Simulation summary

Calculations on a (100)-oriented CeCuOS surface in No. 129 (3.8-Å-thick slab) with vdW-DF2 yield a largest spin moment on one atom of 0.894 μB.

Calculations on LaFe4Cu3O12 in Im-3 with HSE12s (remark: doubtful) yield a largest spin moment on one atom of 4.065 μB. Measurements on it find an ordered moment of 4.03 μB (for Fe, 50 K, neutron powder diffraction).

With LDA+U, we obtain for F<sub>5</sub>NiY in No. 15 (remark: not the ground state) a largest spin moment on one atom of 1.762 μB.

With DFT-PBEsol, we obtain for a (010)-oriented NdO<sub>2</sub> surface in No. 12 (8.0-Å-thick slab) a largest spin moment on one atom of 2.857 μB.

With HSE06+D3(BJ), we obtain for NbS<sub>6</sub>SnV in No. 156 a largest spin moment on one atom of 1.194 μB.

With r2SCAN+D3(BJ)-ATM, we obtain for MgV2HfO6 in R3 a largest spin moment on one atom of 1.656 μB.

With DFT-HSE06, we obtain for a (001)-oriented AgCoCu surface in No. 12 (13.5-Å-thick slab) (remark: doubtful: the cells may be in different spin or electronic states, so their differences needn't come from the stated change) a largest spin moment on one atom of 2.022 μB.

With DFT-HSE06, we obtain for a freestanding sheet of HMnCl3 in P-1 (1-layer) (remark: not the ground state) a largest spin moment on one atom of 4.590 μB.

Calculations on a neutral In vacancy (site 2 of 2) in In2GaAl3P6 in P3m1 (36-atom cell) with DFT-r2SCAN yield a largest spin moment on one atom of 0.354 μB.

With DFT-r2SCAN, we obtain for Br<sub>3</sub>InMn in No. 62 a largest spin moment on one atom of 4.587 μB.

Calculations on a (110)-oriented Cl<sub>6</sub>Cs<sub>2</sub>Os surface in No. 225 (10.8-Å-thick slab) with DFT-r2SCAN yield a largest spin moment on one atom of 1.584 μB.

With r2SCAN+rVV10, we obtain for the (001) surface of CoTeO3 in Pnma (7.9 Å film) (remark: not the ground state) a largest spin moment on one atom of 2.633 μB.

With DFT-HSE06, we obtain for S substituting for O in Ba2RuFeO6 in Fm-3m (1 in 24) (remark: not the ground state) a largest spin moment on one atom of 4.152 μB.

Calculations on a neutral vacant Mg site (VMg) in CoMg in No. 227 (cell size N<sub>atoms</sub> = 24) with DFT (LDA) yield a largest spin moment on one atom of 1.418 μB.

With DFT (LDA), we obtain for CrKSeTe in No. 160 a largest spin moment on one atom of 3.502 μB.

Calculations on I<sub>6</sub>LiNaRe in No. 149 with DFT-r2SCAN (remark: not the ground state) yield a largest spin moment on one atom of 2.510 μB.